Computed values

- MnFe2Pd4Ni5 (Pmm2): LDA density of states within about 0.4 eV of the Fermi level 0.839 states/eV per atom, spin polarisation near the Fermi level -37.18 %, largest spin moment on one atom 3.465 μB
- ScTaO4 (P21): PBE mean electron mass 2.38 electron masses
- FeNi3B4 (Pm): PET-OMat-S (machine-learned potential) bulk modulus 263 GPa
- ZrNbN2 (Pmmn): r2SCAN volume 11.3 Å³ per atom
- Mg3Zn2CdO6 (P31m): PBEsol (remark: without LO-TO splitting) top optical phonon 548 cm⁻¹
- In3GaP4 (P-43m): PBEsol calculated smallest direct gap 0.770 eV [measured: In0.75Ga0.25P (P63mc): band gap 1.6 eV (nanostructure, 10 K, photoluminescence assigned to band-to-band emission)]
- HfZrTiS6, ultrathin sheet: LDA calculated smallest direct gap 0.945 eV
- La3Si2 (P4/mbm), under biaxial strain of -1.6% in the (001) plane: SevenNet-l3i5 (machine-learned potential) energy relative to the unstrained cell 4.208 meV/atom, mean in-plane stress, positive in tension -1.520 GPa
- Cu6Hg3As4S12 (R3): PBEsol hole mass (harmonic mean over directions) 0.212 m_e
- SiO2 (P3121), under biaxial strain of +1.2% in the (0001) plane: LDA calculated smallest direct gap 5.993 eV [measured: unstrained SiO2 (P42/mnm): optical gap 8.75 eV (single crystal, 290 K, optical absorption threshold)]
- MgZnO2 (Cm), uniaxial strain ∥ [010]: +4.5%: PBE lattice constant a 10.81 Å, lattice constant b 3.421 Å, lattice constant c 11.00 Å, density 4.075 g/cm³, mean distance to the nearest neighbour 1.996 Å, shortest distance from O to its first shell of neighbours 1.987 Å
- W3MoSe8 (Imm2), under biaxial strain of -1.6% in the (010) plane: PBE+D3(BJ) lattice constant a 3.228 Å, lattice constant b 25.70 Å, lattice constant c 5.591 Å, density 9.158 g/cm³, mean distance to the nearest neighbour 2.524 Å, shortest distance from W to its first shell of neighbours 2.521 Å
- CuAu-I GaAlAs2: PBEsol volume 23.0 Å³ per atom
- Sc3CoSi2Ge (Pnma): PBE lattice constant a 11.66 Å, lattice constant b 4.023 Å, lattice constant c 10.11 Å
- 3R-MoS2 (R3m), +0.8% uniaxial strain along [11-20]: non-SCC DFTB+LJ (tight binding) (remark: doubtful) mean electron mass 0.88 electron masses [measured: MoS2 (P63/mmc): electron mass 0.85 m_e (approximate, electron-doped surface layer, density of order 1e13 cm-2, ARPES)]
- CoNiSi (F-43m), same cell size and shape as PtNiSi: rSCAN net moment 0.73 μB per atom
- NaGaSe2 (I4/mcm), same cell size and shape as NaGaTe2: PBEsol (remark: without LO-TO splitting) top optical phonon 256 cm⁻¹
- Ga2SeS, sheet: WC (remark: doubtful) ionization potential 6.16 eV
- Sb2SeTe2, ultrathin sheet, uniaxial Δa/a0 = +3%, with a the shortest lattice vector: PBE+D3(BJ) mean electron mass 0.10 electron masses
- InAlP2 (P3m1): PBEsol shear modulus (Hill average) 36.99 GPa, Young's modulus (Hill average) 95.41 GPa, elastic constant C11 128.4 GPa, elastic constant C12 54.02 GPa, elastic constant C13 40.69 GPa
- hexagonal BaVSe3, under biaxial strain of +3% in the (0001) plane: PBE strain normal to the (0001) plane -1.506 %
- Sr2Zr7O16 (R-3): MACE-MPA-0 (machine-learned potential) volume 13.2 Å³ per atom
- Fe6PdPt (P4/mmm): PET-OMat-S (machine-learned potential) volume 13.0 Å³ per atom
- Ga2AlN3 (P3m1): PBEsol calculated smallest direct gap 2.514 eV [measured: Ga2AlN3 (alloy, P63mc): band gap 4.09 eV (film, photoluminescence peak)]
- Sn2GeSiO8 (Cmm2): rigid-ion Morse (force field) bulk modulus 248 GPa
- Zr2TaNbN4 (P-6m2), +1.5% biaxial strain parallel to (11-20), zero out-of-plane strain: PBE density of states within about 0.2 eV of the Fermi level 0.396 states/eV per atom, energy relative to the unstrained cell 10.17 meV/atom, mean in-plane stress, positive in tension 9.538 GPa
- Ti4CN3 (Pmmm), under biaxial strain of -3% in the (010) plane: GFN1-xTB (tight binding) volume 9.0 Å³ per atom
- BiVC2 (P63mc): r²SCAN+D3(BJ) volume 17.1 Å³ per atom
- InTaO4 (Cmmm): PBEsol energy of formation -2.40 eV per atom
- Cd3CTe (Pmmm): LDA (remark: without LO-TO splitting) top optical phonon 674 cm⁻¹
- ZrSiO4 (Cmmm): SevenNet-l3i5 (machine-learned potential) volume 10.7 Å³ per atom [measured: ZrSiO4 (I41/amd): volume 10.86 Å³/atom (diffraction)]
- ThSbTe (P4/nmm): PET-OMat-S (machine-learned potential) (remark: without LO-TO splitting) top optical phonon 151 cm⁻¹